DFT results

At the r²SCAN+rVV10 level, the copper cobalt telluride CuCoTe₂ (space group P-3m1) shows a calculated bandgap of 0.0 eV.

At the DFT-HSE06 level, CmHf₁₆V(CN₂)₉N₁₈ (space group P3) shows a calculated bandgap of 2.7 eV.

According to DFT-HSE06, the magnesium mercury technetium telluride Mg₈Hg₃TcTe₁₂ (space group P1) has a calculated bandgap of 1.9 eV.

At the DFT-HSE06 level, the strontium beryllium nitride SrBe₂N₂ (space group I4/mcm) shows a calculated bandgap of 3.1 eV.

At the DFT-HSE06 level, the potassium terbium bromide K₃TbBr₆ (space group P2₁/c) (remark: 4f levels left out) shows a calculated bandgap of 5.8 eV.

At the DFT-HSE06 level, HgC₁₂F₂₃ (space group P-1) shows a calculated bandgap of 5.4 eV.

At the DFT-HSE06 level, KTeO₃ (space group Fm-3m) shows a calculated bandgap of 0.5 eV.

According to DFT-HSE06, MoLaSr₂O₅N (space group Cmc2₁) has a calculated bandgap of 4.4 eV.

According to r²SCAN+rVV10, ScO₂H (space group I4/m) has a calculated bandgap of 3.7 eV.

According to HSEsol, CaZnInOHS₃ (space group P-3m1) has a calculated bandgap of 0.1 eV.

According to DFT-r2SCAN, Na₆WO₈ (space group Fd-3m) has a calculated bandgap of 0.5 eV.

According to DFT-r2SCAN, the Ti-Au-Sn compound Ti₃Au₄Sn₄ (space group I-42m) has a calculated bandgap of 0.4 eV.

At the DFT-r2SCAN level, the titanium cadmium carbide Ti₄Cd₂C₃ (space group P-3m1) shows a calculated bandgap of 0.0 eV.

According to r²SCAN+rVV10, In₂₂MnSiAs₈Se₂₄ (space group Cm) has a calculated bandgap of 0.4 eV.

According to HSE06+D3, SnGa₈Mg₇Se₁₂S₈ (space group Pc) has a calculated bandgap of 0.7 eV.

According to DFT-HSE06, InMg₂PSe₂ (space group Imm2) has a calculated bandgap of 2.6 eV.

At the DFT-HSE06 level, FeSiN₂ (space group Cc) shows a calculated bandgap of 2.3 eV.

At the DD-RSH-CAM with spin-orbit coupling level, Sn₂Al₂GaInZn₂N₈ (space group Pc) shows a calculated bandgap of 2.5 eV.

At the DFT-HSE06 level, Bi₄Sb₃Cl₂₁ (space group R3) shows a calculated bandgap of 3.2 eV.

According to DFT-HSE06, YBi15O24 (space group Pm) has a calculated bandgap of 2.6 eV.

According to DFT-HSE06, the lanthanum gallium telluride LaGaTe₂ (space group R-3m) has a calculated bandgap of 0.9 eV.

According to DFT-HSE06, the cesium rubidium lutetium hydride Cs₂RbLuH₆ (space group Fm-3m) has a calculated bandgap of 4.0 eV.

At the DFT-HSE06 level, wurtzite BeSe shows a calculated bandgap of 4.1 eV. Experimentally, BeSe (F-43m) has a band gap of 4.2 eV.

According to DFT-PBEsol, BaHf2N3 (space group P-3m1) has a calculated bandgap of 0.0 eV.

According to DFT-HSE06, Zr₂GeO₆ (space group P2/c) has a calculated bandgap of 5.4 eV.

According to DFT-HSE06, K₂SbOF₅ (space group P3₁) has a calculated bandgap of 5.0 eV.

According to DFT-HSE06, BiRu2O6 (space group P-31m) has a calculated bandgap of 0.7 eV.

At the DFT-HSE06 level, K₂BeC₆H₃ (space group P-3c1) shows a calculated bandgap of 0.0 eV.

According to r²SCANh, the lead zirconium titanium oxide Pb₄ZrTi₃O₁₂ (space group I4mm) has a calculated bandgap of 3.2 eV.

According to DFT-HSE06, Te₁₆O₃₃ (space group P1) has a calculated bandgap of 4.2 eV.

At the DFT-HSE06 level, the indium gallium nitride InGaN₂ (space group P-42₁m) shows a calculated bandgap of 1.1 eV. When In0.5Ga0.5N (alloy, wurtzite, P63mc) is measured, the band gap is 1.75 eV (film, 295 K, optical absorption).

At the DFT-HSE06 level, GdHO (space group F-43m) shows a calculated bandgap of 4.7 eV.